Calculated properties

| compound | space group | case | expt. | functional | atomic volume [Å³ per atom] |
|---|---|---|---|---|---|
| Nb-V-In compound NbV2In3 | C2/m, No. 12 | - | - | DFT (r2SCAN) | 18.0 |
| Mg2AgAu4 | I4/mmm | - | - | hybrid DFT (HSE06) | 19.0 |
| strontium gold antimonide (SrAuSb) | P-6m2, No. 187 | +0.8% uniaxial strain along [11-20] | unstrained SrAuSb (P63/mmc): volume 27.40 Å³/atom (diffraction) | hybrid DFT (HSE06) | 28.5 |
| Cs2SrMg2S4 | C2/m | +1.6% biaxial strain in the (001) plane | - | hybrid DFT (HSE06) | 30.7 |
| Hg2STe | P-4m2, No. 115 | +2% biaxial strain in the (001) plane | - | SOGGA11-X | 31.7 |
| chalcopyrite copper aluminium ditelluride | - | - | - | PET-OMat-S (machine-learned potential) | 28.0 |
| Ir7Rh | Fm-3m | - | - | OFR2 | 14.1 |
| zirconium tungsten nitride (ZrWN2) | P-6m2, No. 187 | - | - | PET-OMAD-S (machine-learned potential) | 12.5 |